formula & space group & system & functional & volume per atom [A^3/atom] & measured \\
\hline
ordered AlP$_{0.5}$As$_{0.5}$ & Cm & - & GFN1-xTB (tight binding) & 21.5 & - \\
LaBiSc2O6 & I-42m & - & MACE-MPA-0 (machine-learned potential) & 13.4 & - \\
HgNa$_{3}$ & Fm$\bar{3}$m & at 1.5 GPa & PBEsol & 25.0 & - \\
S$_{4}$SnTi & Imma & +1.5% equibiaxial strain in (100) & PET-OMAD-S (machine-learned potential) & 21.5 & - \\
O$_{8}$Ta$_{3}$W & Pmmm & - & PW91 & 11.8 & - \\
Si$_{4}$TiW$_{2}$Zr & Pmm2 & +0.5% equibiaxial strain in (100) & SevenNet-0 (machine-learned potential) & 15.8 & - \\
Fe$_{2}$GaO$_{4}$ & Imma & -1.2% equibiaxial strain in (001) & PBE & 10.6 & - \\
PbS$_{2}$Sn & R$\bar{3}$m & - & CHGNet 0.3.0 (machine-learned potential) & 26.1 & - \\
H$_{7}$ReSr$_{3}$ & P6$_{3}$/mmc & - & PBEsol & 15.0 & - \\
CuBiTeSe & Pmc21 & +3% biaxial strain in the (100) plane & PBE & 30.6 & - \\
InN$_{3}$Sc$_{2}$ & P$\bar{3}$m1 & +2% equibiaxial strain in (0001) & PBE & 12.3 & - \\
BaHfO$_{6}$SrZr & Pmmm & - & MACE-MPA-0 (machine-learned potential) & 14.8 & - \\
B$_{2}$FeNi & P2/c & - & MACE-MPA-0 (machine-learned potential) & 7.8 & - \\
FNSr$_{2}$ & R$\bar{3}$m & - & PBE & 19.5 & - \\
Se$_{4}$TaZr & P$\bar{3}$m1 & - & PBE+D3(BJ) & 22.7 & - \\
BaCoFeAs2 & I-4m2 & - & MACE-MPA-0 (machine-learned potential) & 19.8 & - \\
LuNbSe$_{6}$ & Pm & at 4 GPa & PBE+D3(BJ) & 20.5 & - \\
O$_{3}$RbTa & R3m & - & LDA & 12.7 & O3RbTa (C2/m): volume 16.53 Å³/atom (diffraction) \\
Co$_{8}$RhRu & P3m1 & +1% uniaxial deformation along [11$\bar{2}$0] & PBE & 11.7 & - \\
As$_{4}$Mg$_{7}$Mn & P$\bar{4}$2m & at 3 GPa & PBE & 21.5 & - \\
D019 InTi$_{3}$ & P6$_{3}$/mmc & - & LDA & 17.0 & - \\
Cd$_{3}$HgSTe$_{3}$ & Pm & +0.5% equibiaxial strain in (100) & Stillinger-Weber (force field) & 31.6 & - \\
SnSi3Ge4 & Cm & +1.5% biaxial strain in the (100) plane & PBEsol & 23.5 & - \\
ScVSiGe & Pmc21 & - & SevenNet-l3i5 (machine-learned potential) & 16.4 & - \\
O$_{4}$Rb$_{2}$W & Fd$\bar{3}$m & - & PBEsol & 19.4 & O4Rb2W (C2/m): volume 20.38 Å³/atom (diffraction) \\
Ti2PbC & P63/mmc & +1.5% biaxial strain in the (0001) plane & PET-OMAD-S (machine-learned potential) & 15.5 & - \\
Al$_{5}$Mo$_{3}$Ru$_{3}$ & Cm & - & LDA & 14.2 & - \\
Al$_{2}$NP & R3m & - & PBE & 15.4 & - \\
open-framework Si (Si24) & - & -3% equibiaxial strain in (100) & PBEsol & 20.7 & unstrained Si (Fd-3m): volume 20.02 Å³/atom (diffraction) \\
HfNb$_{2}$Si$_{4}$Ti & Pmmm & at 10 GPa & PBEsol & 14.6 & - \\
cubic AlLaO$_{3}$ & - & -2% equibiaxial strain in (001) & PBE & 10.8 & unstrained AlLaO3 (Pm-3m): volume 11.11 Å³/atom (diffraction) \\
AlCo$_{4}$O$_{8}$Si & F$\bar{4}$3m & -2.4% uniaxial deformation along [111] & PBE & 9.8 & - \\